Computed values

C14H6Br2O2 (space group P-1), at 4 GPa / PET-OMat-S+D3(BJ) (machine-learned potential) / atomic volume 9.7 Å³ per atom; vs expt.: C14H6Br2O2 (P-1) at ambient pressure: volume 11.91 Å³/atom (100 K, diffraction)
Cs2Li4Ac2BiSb3 (space group Cm, No. 8) / r2SCAN / formation energy -0.95 eV atom⁻¹
C32H34N2O2S2 (space group P-1), at 4.5 GPa / rVV10 (remark: doubtful: the cell isn't fully relaxed) / electron band mass 1.59 m_e
Cu4Ge2Se3S3 (space group Pmm2, No. 25), ordering with Pmm2 symmetry, 56% of pairs unlike / SCAN / DOS within ~0.4 eV of EF 0.162 states/eV per atom
Cd2STe (space group R3m, No. 160), ordering with R3m symmetry, 38% of pairs unlike / HSE06 / configurational energy relative to the ordered R3m structure containing 25% unlike pairs 0.675 meV atom⁻¹
InB3N3P (space group Amm2, No. 38), at a pressure of 6 GPa / PBEsol / atomic volume 12.4 Å³ per atom
InAt (space group Fm-3m) / LDA / theoretical electronic band gap 0.72 eV
C6H4ClNO (space group P2_1, No. 4), under biaxial strain of -2% in the (100) plane / r2SCAN+D4 (remark: doubtful) / hole effective mass (harmonic mean over directions) 2.818 m_e
Mo4Cr3WMn4Ga4 (space group P-43m, No. 215) / r2SCAN (remark: doubtful) / formation energy 0.04 eV atom⁻¹
FePt6Ni (space group P4/mmm), +3% biaxial strain in the (001) plane / r2SCAN / magnetization M 0.24 μB/atom
In5Sn2 intermetallic (space group C2/m, No. 12), uniaxial strain ε = +1.5% along [100] / r2SCAN (remark: doubtful) / DOS within ~0.2 eV of EF 0.444 states/eV per atom
cesium sodium zinc sulfide (CsNaZnS2) (space group C2/c, No. 15), uniaxial strain ε = -1.5% along [100] / HSE06 / electron band mass 0.27 m_e
indium manganese vanadium bromide (InMnVBr6) (space group P312, No. 149) / PBEsol / density ρ 4.444 g/cm3 / mean nearest-neighbour distance 2.614 Å / a 6.682 Å / cell parameter along the c axis 6.765 Å / average distance from the Br site to its 2 nearest neighbors 2.581 Å
Ta7In intermetallic (space group Cmmm, No. 65) / r2SCAN / maximum first-shell bond length around indium 3.397 Å
Nb2VAu2 intermetallic (space group I4/mmm, No. 139) / MS-PBEl / formation energy -0.20 eV atom⁻¹
yttrium copper oxide (YCu2O4) (space group I4_1/a, No. 88), +3% biaxial strain parallel to (001), zero out-of-plane strain / r2SCAN / spin polarization near the Fermi level 86.24 % / largest local spin magnetic moment μ_spin 0.328 μB / E_strained − E_unstrained 19.59 meV atom⁻¹ / mean in-plane stress σ∥ (positive = tensile) 9.500 GPa